With r²SCANh, we obtain for arcanite (sulfate of potash) a V/N of 15.3 A^3/atom. In the lab, K2SO4 (Pnma) shows a volume of 15.50 Å³/atom (diffraction).

With LDA, we obtain for potassium metaborate (KBO$_2$) (R$\bar{3}$c) a V/N of 13.1 A^3/atom. As measured, it has a volume of 14.37 Å³/atom (diffraction).

Calculations on C15 ZrCr$_2$ with GGA-PBEsol yield a V/N of 14.6 A^3/atom. Experiment gives ZrCr2 (Fd-3m) a volume of 15.65 Å³/atom (diffraction).

Calculations on HoAu$_3$ intermetallic (Pmmn) with SCAN yield a V/N of 19.0 A^3/atom. In experiments on HoAu3 (Pmmn), the volume is 19.13 Å³/atom (diffraction).